At the DFT-PBE level, the (11-20) surface plane of In-Al compound In2Al5 (space group R-3m) (7.7-Å-thick slab) shows a vacuum work function of 3.85 eV.
According to LDA+SOC, a (0001) film of Sb (about 7 Å thick) (remark: doubtful) has a vacuum work function of 4.51 eV.
According to DFT-PBEsol, the (100) surface plane of Nb-Ni-Al compound NbNiAl2 (space group I-4m2) (7.6-Å-thick slab) has a vacuum work function of 4.06 eV.
According to DFT-r2SCAN, the (11-20) surface of HfNbCN (space group R3m) (9.6 Å film) has a vacuum work function of 3.27 eV.
At the DFT-r2SCAN level, a C40 niobium disilicide(0001) slab (space group P6_422) (4.4-Å-thick slab) shows a vacuum work function of 4.33 eV. Experiment gives NbSi2 (P6222) a work function of 4.19 eV (298 K).
At the PBE+D3(BJ) level, an isolated sheet of KYF2I2 (space group R3m) (3-layer) (remark: doubtful) shows a vacuum work function of 6.43 eV.
According to DFT-PBEsol, the (001) surface plane of tantalum niobium carbide (Ta2NbC3) (space group Immm) (14.1-Å-thick slab) has a vacuum work function of 4.22 eV.
At the DFT (LDA) level, substitutional arsenic on the tellurium site (As_Te) (next to 3 Ge and 3 Sb) in a sheet of GeYSbTe4 (site fraction 1/16) (remark: doubtful) shows a vacuum work function of 6.13 eV.
According to DFT-PBEsol, a Ti3CN2(001) slab (space group Immm) (18.0-Å-thick slab) has a vacuum work function of 3.01 eV.
At the DFT-PBE level, the (11-20) surface plane of hafnium tungsten nitride (HfWN2) (space group P-6m2) (4.4-Å-thick slab) shows a vacuum work function of 4.02 eV.
According to DFT-PBEsol, a CaC2-type lanthanum dicarbide(001) slab (9.8-Å-thick slab) has a vacuum work function of 4.20 eV.
According to DFT-PBEsol, the (001) surface plane of rhodium silicide (RhSi) (space group P2_1/c) (10.2-Å-thick slab) has a vacuum work function of 4.90 eV.
According to DFT-r2SCAN, the (11-20) surface of AuCuSn2 (space group P312) (7.3 Å film) has a vacuum work function of 4.33 eV.
At the DFT-r2SCAN level, the (010) surface plane of Mn-Fe-Co compound Mn2Fe2Co (space group Cm) (4.8-Å-thick slab) (remark: doubtful) shows a vacuum work function of 4.04 eV.
According to DFT-PBE, the (110) surface plane of Co-Rh-Al compound CoRhAl2 (space group P4/mmm) (4.2-Å-thick slab) has a vacuum work function of 4.68 eV.
According to DFT-PBE, the (11-20) surface plane of Cd-Zn compound CdZn (space group P-6m2) (10.2-Å-thick slab) has a vacuum work function of 3.98 eV.
At the DFT-PBE level, a sheet of NbSe2 (space group P63/mmc) (2 layers) shows a vacuum work function of 5.59 eV. As measured, NbSe2 (P63/mmc) has a work function of 5.9 eV.
According to DFT-PBE, the (11-20) surface plane of scandium indium nitride (ScInN2) (space group R-3m) (8.1-Å-thick slab) has a vacuum work function of 3.90 eV.
At the DFT-PBEsol level, the (100) surface plane of scandium indium aluminum nitride (Sc2In2AlN5) (space group C2/m) (13.7-Å-thick slab) shows a vacuum work function of 5.09 eV.
At the rev-vdW-DF2 level, a sheet of MoTe2 (space group P21/m) (1 layer) shows a vacuum work function of 4.48 eV. As measured, MoTe2 (1T' (monoclinic), P21/m) has a work function of 4.5 eV (film, UPS).
At the DFT-PBEsol level, the (100) surface plane of ruthenium vanadium oxide (RuVO4) (space group Cmmm) (9.8-Å-thick slab) shows a vacuum work function of 5.27 eV.
At the DFT-PBE level, a thin (110)-oriented layer of indium antimonide (InSb) (about 9 Å thick, with nitrogen in place of the outermost antimony) shows a vacuum work function of 4.46 eV.
At the DFT-PBEsol level, the (11-20) surface of CuAl2SiN4 (space group P-6m2) (4.7 Å film) shows a vacuum work function of 4.91 eV.
At the DFT-PBEsol level, a rutile molybdenum dioxide(001) slab (6.7-Å-thick slab) shows a vacuum work function of 4.06 eV. As measured, MoO2 (P21/c) has a work function of 5.9 eV (photoemission spectroscopy).